Calculated properties

According to DFT (LDA), Hf3Si3N8 in Imm2 (at 4 GPa) has a theoretical band gap of 1.56 eV. At the DFT-PBEsol level, Zr4In2CN in P-3m1, #164 shows a theoretical band gap of 0.00 eV. According to HSE06@PBE, Cd2ZnS3 in I-4m2, #119 (under biaxial strain of +3% in the (001) plane, other dimensions fixed) has a theoretical band gap of 2.03 eV. According to DFT-PBEsol, L10 MnGa in P4/mmm, #123 (ferromagnetic configuration) has a theoretical band gap of 0.00 eV. At the HSE06@PBE level, InGa2AlO6 in R3, #146 (uniaxial strain ε = -3% along [1-100]) shows a theoretical band gap of 4.00 eV. According to DFT-PBE, LiAgGa2S4 in I-42m (+1.2% biaxial strain in the (001) plane) has a theoretical band gap of 1.47 eV. At the DFT (LDA) level, V2NbN3 in P-6 (+2.25% biaxial strain in the (0001) plane, other dimensions held) shows a theoretical band gap of 0.00 eV. At the WC level, YbMg2SbBi in P3m1 (-2.25% uniaxial strain along [0001]) shows a theoretical band gap of 0.00 eV. According to DFT-r2SCAN, TaW2Mo3C6 in P3m1, #156 ((0001)-plane biaxial strain: +0.75%) has a theoretical band gap of 0.00 eV. At the DFT-HSE06 level, anatase TiO2 shows a theoretical band gap of 3.54 eV. In experiments on it, the band gap is 3.2 eV (anatase). According to DFT-PBEsol, WNbCrN3 in R32 has a theoretical band gap of 0.00 eV. According to TPSS, WMoSi4 in C2/m, #12 has a theoretical band gap of 0.00 eV. At the AM05+SOC level, fluorite-type CoSi2 shows a theoretical band gap of 0.00 eV. At the LAK level, InGaAlP3 in P3m1 (-1% biaxial strain in the (10-10) plane) shows a theoretical band gap of 1.87 eV. According to GW (G₀W₀@PBE), rock-salt AgCl (initial space group P21/m) has a theoretical band gap of 2.19 eV. In experiments on it, the band gap is 3.2 eV (298 K). At the DFT (LDA) level, InGaAlAs3 in P3m1, #156 (remark: doubtful: the gap is so narrow that the bands may be crossed or inverted) shows a theoretical band gap of 0.04 eV. At the HSE06@PBE level, MgHgW2O8 in P2, #3 shows a theoretical band gap of 4.02 eV. At the DFT-PBEsol level, InBr in Pm-3m, #221 shows a theoretical band gap of 0.98 eV. Experiment gives InBr (Cmcm) a band gap of 2.13 eV (an indirect exciton gap, at 2 K, by wavelength-modulated absorption, on a single crystal). According to r²SCAN0, Na2TiO3 in C2/c, #15 (under uniaxial strain of +1% in the [001] direction, other dimensions fixed) has a theoretical band gap of 6.10 eV. According to DFT-r2SCAN, TaNbO4 in P2_1/c, #14 ((010)-plane biaxial strain: -1.5%) has a theoretical band gap of 0.00 eV. According to DFT-PBEsol, Al2Cu in P-3m1, #164 (uniaxial strain ε = +1% along [1-100]) has a theoretical band gap of 0.00 eV. Experimentally, unstrained Al2Cu (Al2Cu type, I4/mcm) has a band gap of 0 eV (a metal, no gap). According to DFT-PBEsol, Nb3CrN4 in Imm2, #44 (at 6 gigapascals) has a theoretical band gap of 0.00 eV. According to HSE06@PBE, HfZrO4 in Pmmn (-1% biaxial strain in the (001) plane) has a theoretical band gap of 6.31 eV. At the AM05 level, MnZrO3 in R-3, #148 shows a theoretical band gap of 1.89 eV.